{"formula": "Sn2ZrHfO6", "sg": "Pmm2", "xc": "MACE-MPA-0 (machine-learned potential)", "remark": "without LO-TO splitting", "maximum zone-center phonon frequency (no LO-TO splitting) [cm-1]": 660}
{"formula": "Y₂PCl₂F", "sg": "Pmmm, no. 47", "xc": "PET-MAD-S 1.6 (machine-learned potential)", "isotropic shear modulus μ (Hill approximation) [GPa]": 33.49, "VRH-averaged elastic modulus E [GPa]": 85.26}
{"formula": "W", "sg": "Im-3m", "xc": "GFN1-xTB (tight binding)", "volume [Å³ per atom]": 17.1, "experiment": "volume 15.85 Å³/atom (298 K, diffraction)"}
{"formula": "In₃P₂As", "sg": "I4̄m2, no. 119", "xc": "PET-OMAD-S (machine-learned potential)", "ΔEf [eV/atom]": -0.20}
{"formula": "CdI2-type SnSe₂", "case": "+2.4% isotropic strain within the (0001) plane", "xc": "PBE+D3(BJ)", "a-axis length [Å]": 3.927, "unit-cell parameter c [Å]": 5.816, "crystal density [g/cm3]": 5.916, "mean nearest-neighbor separation [Å]": 2.753, "shortest Sn–neighbor distance in the first coordination shell [Å]": 2.753, "longest Sn–neighbour distance in the first coordination sphere [Å]": 2.753, "experiment": "unstrained SnSe2 (CdI2 type (C6), P-3m1): a = 3.811 Å; unstrained SnSe2 (trigonal, P-3m1): density 6.01 g/cm³"}
{"formula": "CsVMo2O8", "sg": "P-3m1", "case": "at 8 GPa", "xc": "DFT-LDA", "max. atomic spin moment ms [μ_B]": 1.195}
{"formula": "In2SeS", "sg": "R3m", "xc": "r²SCAN+rVV10", "ΔEf [eV/atom]": -0.69}
{"formula": "Na-In-Hg-Pb compound Na₈InHg₃Pb₄", "sg": "P6̄m2, no. 187", "xc": "PET-MAD-S 1.6 (machine-learned potential)", "volume [Å³ per atom]": 29.2}
{"formula": "Hf3NbO8", "sg": "Amm2", "xc": "DFT (PBE)", "remark": "doubtful: the average over energy may be far from the value at the Fermi level itself, and can even change the other way", "density of electronic states g(E) within roughly 0.4 eV on either side of the Fermi level [states/eV per atom]": 0.309}
{"formula": "SnSi₅C₆", "sg": "P3m1, no. 156", "case": "+2.4% strain applied along the [0001] axis", "xc": "PBE0@PBE", "theoretical E_gap [eV]": 2.20}
{"formula": "KSrCO₃F", "sg": "P6̄m2, no. 187", "case": "+1.5% strain applied along the [0001] axis", "xc": "DFT (PBEsol)", "volume [Å³ per atom]": 16.1, "experiment": "unstrained KSrCO3F (P-6m2): volume 16.07 Å³/atom (293 K, diffraction)"}
{"formula": "barium strontium titanium oxide (BaSrTi₂O₆)", "sg": "P4/mmm, no. 123", "case": "P4/mmm ordered phase, 67% dissimilar pairs", "xc": "DFT (PBEsol)", "crystal density [g/cm3]": 5.653, "mean nearest-neighbor separation [Å]": 2.131}
{"formula": "WCoAs", "sg": "P4/nmm", "xc": "DFT (PBE)", "magnetization M [μ_B/atom]": 0.07}
{"formula": "Co-Ag-Cu compound Co₂AgCu₂", "sg": "R3̄m, no. 166", "case": "+2.4% isotropic strain within the (0001) plane", "xc": "DFT-LDA", "magnetization M [μ_B/atom]": 0.65}
{"formula": "lutetium nickel silicide (LuNi₂Si₂)", "sg": "I4/mmm, no. 139", "xc": "WC", "density of electronic states g(E) within roughly 0.2 eV on either side of the Fermi level [states/eV per atom]": 0.595}
{"formula": "SrC₂N₂S₂", "sg": "C2/c, no. 15", "case": "-1.6% strain applied along the [010] axis", "xc": "DFT (PBEsol)", "a-axis length [Å]": 10.02, "unit-cell edge length b [Å]": 6.414, "unit-cell parameter c [Å]": 8.043, "crystal density [g/cm3]": 2.619, "mean nearest-neighbor separation [Å]": 1.520, "shortest C–neighbor distance in the first coordination shell [Å]": 1.188, "experiment": "SrC2N2S2 (C2/c): a = 9.855, b = 6.629, c = 8.196 Å (diffraction, on the paper's own axes)"}
{"formula": "rock-salt SnSb", "sg": "Fm3̄m, no. 225", "case": "-2% strain applied along the [111] axis", "xc": "DFT (PBE)", "remark": "doubtful", "tension-positive uniaxial stress [GPa]": -0.759}
{"formula": "hafnium tantalum titanium oxide (HfTaTi₂O₈)", "sg": "Pmmm, no. 47", "case": "-0.5% isotropic strain within the (001) plane", "xc": "DFT (PBEsol)", "magnetization M [μ_B/atom]": 0.05}
{"formula": "ordered Sc₀.₇₅In₀.₂₅N", "sg": "R3̄m, no. 166", "case": "P = 20 GPa", "xc": "DFT (PBEsol)", "theoretical E_gap [eV]": 0.53}
{"formula": "MoFeNi2", "sg": "Pmmm", "xc": "revTPSS", "remark": "doubtful: it includes the strain energy of another functional's geometry", "ΔEf [eV/atom]": 0.02}
{"formula": "Pt-Au-Ag compound Pt₂AuAg", "sg": "P2/m, no. 10", "xc": "revPBE", "volume [Å³ per atom]": 16.9}
{"formula": "gallium aluminum nitride (Ga₅AlN₆)", "sg": "P3m1, no. 156", "case": "-1.2% isotropic strain within the (101̄0) plane", "xc": "r2SCAN meta-GGA", "static k value": 9.4}
{"formula": "GaAl2As3", "sg": "Imm2", "xc": "HSE06 hybrid DFT", "theoretical Eg (direct) [eV]": 2.331}
{"formula": "brookite TiO₂", "xc": "GFN1-xTB (tight binding)", "volume [Å³ per atom]": 9.6, "experiment": "volume 10.72 Å³/atom (diffraction)"}
{"formula": "tantalum oxide (Ta₂O₅)", "sg": "Cmmm, no. 65", "xc": "DFT (PBEsol)", "remark": "without LO-TO splitting", "maximum zone-center phonon frequency (no LO-TO splitting) [cm-1]": 855}
{"formula": "InGaAsSb", "sg": "R3m", "xc": "HSE06 hybrid DFT", "theoretical E_gap [eV]": 0.51}
{"formula": "Mn5Si3-type Ti₅Si₃", "xc": "DFT (PBE)", "remark": "doubtful: the average over energy may be far from the value at the Fermi level itself, and can even change the other way", "density of electronic states g(E) within roughly 0.4 eV on either side of the Fermi level [states/eV per atom]": 0.689}
{"formula": "ScGe₂SbTe₅", "sg": "P3m1, no. 156", "case": "P = 1 GPa", "xc": "rev-vdW-DF2", "volume [Å³ per atom]": 28.5}
{"formula": "In₄GaP₄As", "sg": "Cm, no. 8", "case": "+2% isotropic strain within the (001) plane", "xc": "HSE06@PBE", "remark": "doubtful: the k-mesh, or the interpolation on it, may be too coarse", "theoretical E_gap [eV]": 1.04}
{"formula": "MgCd₂STe₂", "sg": "Imm2, no. 44", "case": "under biaxial strain of +3% in the (100) plane, other dimensions fixed", "xc": "HSE06@PBE", "theoretical E_gap [eV]": 1.29}
{"formula": "ordered AlP₀.₅Sb₀.₅", "sg": "R3m, no. 160", "case": "under biaxial strain of +2% in the (0001) plane, other dimensions fixed", "xc": "DFT (PBEsol)", "energy difference ΔE with respect to the unstrained lattice [meV atom⁻¹]": 9.172, "direction-averaged in-plane stress σip (positive for tension) [GPa]": 2.894}
{"formula": "Au2InGaO4", "sg": "C2/m", "xc": "r²SCAN+D3(BJ)-ATM", "theoretical Eg (direct) [eV]": 0.458}